Crystal & Symmetry & Case & lab value & Functional & Remark & Result \\
\hline
cubic K2SeBr6 & Fm-3m, cubic & +1% (001) biaxial strain & - & PBE0@PBE & - & computed bandgap energy 3.1 eV \\
hexagonal FeTaS2Te2 & P-6m2, hexagonal & - & - & PBE & - & mean density of states in a window of roughly ±0.2 eV centred on E_F 1.101 states/eV per atom; spin polarisation near the Fermi level -10.36 %; maximum atom-resolved spin moment 1.953 μB \\
austenite (Fe) & - & - & volume 11.89 Å³/atom (diffraction) & PET-OMat-S (machine-learned potential) & not the ground state & V/N 10 Å³ per atom \\
gamma-TiCu & P4/nmm & at 8 GPa & - & PBE & - & mean density of states in a window of roughly ±0.2 eV centred on E_F 0.587 states/eV per atom; ⟨v_F⟩ 3.866 10⁵ m/s \\
tetragonal Eu2IrIn8 & P4/mmm, tetragonal & - & - & PBE+U & - & maximum atom-resolved spin moment 6.730 μB \\
Ba4Ni5P5 & Cmcm & - & - & PBE & - & maximum atom-resolved spin moment 0.000 μB \\
tetragonal Pb2HfTiO6 & I4/m, tetragonal & -3% strain applied along the [100] axis & - & PBE & - & length of lattice vector c 8.233 angstrom; volumetric mass density 9.315 g/cm³; mean nearest-neighbor separation 2.119 angstrom; smallest first-neighbour distance of lead 2.626 angstrom; longest center-to-vertex distance in the Pb coordination polyhedron 3.127 angstrom; average strain perpendicular to the loading direction 0.899 % \\
alpha-Li2O & - & - & - & GW (G0W0 from PBE) & - & computed direct band gap 7.595 eV \\
trigonal MgZn5O6 & P3m1, trigonal & -1% strain applied along the [1-100] axis & - & PET-MAD-S 1.6 (machine-learned potential) & - & V/N 12 Å³ per atom \\
orthorhombic CdSn2ZnO4 & Imm2, orthorhombic & under an applied pressure of 1.5 GPa & - & r²SCAN+D3(BJ) & doubtful & effective mass of electrons 1.84 m_e \\
monoclinic SiGe & Cc, monoclinic & - & - & HSE06 & doubtful: the step to a band edge, which was taken from another method's bands, may not hold here & computed direct band gap 1.087 eV \\
tetragonal PbTi2SnO6 & P4/mmm, tetragonal & under an applied pressure of 1.5 GPa & - & PBEsol & - & computed bandgap energy 1.2 eV \\
monoclinic GaInO3 & C2/m, monoclinic & under an applied pressure of 4 GPa & - & PBEsol & - & cell length a 11.12 angstrom; lattice constant b 3.123 angstrom; length of lattice vector c 6.682 angstrom; volumetric mass density 6.843 g/cm³; mean nearest-neighbor separation 1.961 angstrom; smallest first-neighbour distance of indium 2.053 angstrom \\
rhombohedral Sc2O3 & R-3c, rhombohedral & -1% strain applied along the [0001] axis & unstrained Sc2O3 (Ia-3): highest zone-centre phonon 669 cm⁻¹ (powder, Raman) & PBEsol & without LO-TO splitting & highest optical phonon frequency at Γ 640 1/cm \\
orthorhombic TiSiO4 & Cmmm, orthorhombic & - & - & PBE & - & effective mass of electrons 0.83 m_e \\
orthorhombic Sn3GePb2 & Imm2, orthorhombic & - & - & PET-MAD-S 1.6 (machine-learned potential) & - & formation enthalpy 0.1 eV per atom \\
trigonal MgCd2P2 & P-3m1, trigonal & under an applied pressure of 6 GPa & - & PBEsol & - & cell length a 4.064 angstrom; length of lattice vector c 6.523 angstrom; volumetric mass density 5.536 g/cm³; mean nearest-neighbor separation 2.589 angstrom; avg. NN distance at the Mg site (6 neighbors) 2.719 angstrom \\
rhombohedral In2Ga5P7 & R3m, rhombohedral & +0.75% (0001) biaxial strain & - & PBE & - & hole effective mass (harmonic mean over directions) 0.197 m_e; strain-induced change in total energy 1.112 meV per atom; average in-plane stress (tensile positive) 1.145 GPa \\
orthorhombic CuAuSn8 & C222, orthorhombic & - & - & SevenNet-0 (machine-learned potential) & - & G_Hill 7.50 GPa; modulus of elasticity (Hill average) 21.38 GPa; Poisson's ratio from the Hill-averaged bulk and shear moduli 0.426; isotropic aggregate V_P 2.711 km/s; transverse sound velocity v_t of the polycrystalline aggregate 0.975 km/s; Debye characteristic temperature from elastic data 112.0 K \\
cubic AgCd & Fd-3m, cubic & - & AgCd (Pm-3m): volume 18.46 Å³/atom (diffraction) & LDA & - & V/N 17 Å³ per atom \\
Sr3Hg & Fm-3m & - & - & PW91 & - & formation enthalpy -0.1 eV per atom \\
Sn3ZnO4 & - & two-dimensional crystal, biaxial strain ε_∥ = +3% & - & PET-MAD-S 1.6 (machine-learned potential) & - & strain-induced change in total energy 18.50 meV per atom; mean normal membrane stress (tension positive) 2.542 N/m \\
orthorhombic TaW & Cmmm, orthorhombic & - & - & r2SCAN & - & mean density of states in a window of roughly ±0.2 eV centred on E_F 0.735 states/eV per atom; ⟨v_F⟩ 6.472 10⁵ m/s; G_Hill 75.43 GPa; modulus of elasticity (Hill average) 205.8 GPa; relative energy vs. the Imma polymorph 47.27 meV per atom; Poisson's ratio from the Hill-averaged bulk and shear moduli 0.364 \\
AlB3N4 & Imm2 & at 3 GPa & - & GFN1-xTB (tight binding) & - & V/N 10 Å³ per atom \\